Computed values

With LDA (VWN), we obtain for FeNi7B4 (iron nickel boride) in No. 35 a magnetic moment per atom of 0.14 μB per atom.
With r²SCAN+rVV10, we obtain for SnPtS4 (tin platinum sulfide) in No. 156 (-2% (0001) biaxial strain) a computed VBM–CBM gap of 1.31 eV.
With PBEsol, we obtain for tetragonal YC2 in No. 139 (under uniaxial strain of +2% in the [110] direction) a computed VBM–CBM gap of 0.00 eV. Experimentally, unstrained YC2 (I4/mmm) has a band gap of 0 eV (a metal, no gap).
Calculations on intermetallic ScCr5 in No. 12 with HSE06 yield a near-Fermi-level density of states (DOS, window half-width ≈ 0.2 eV) of 0.627 states/eV per atom.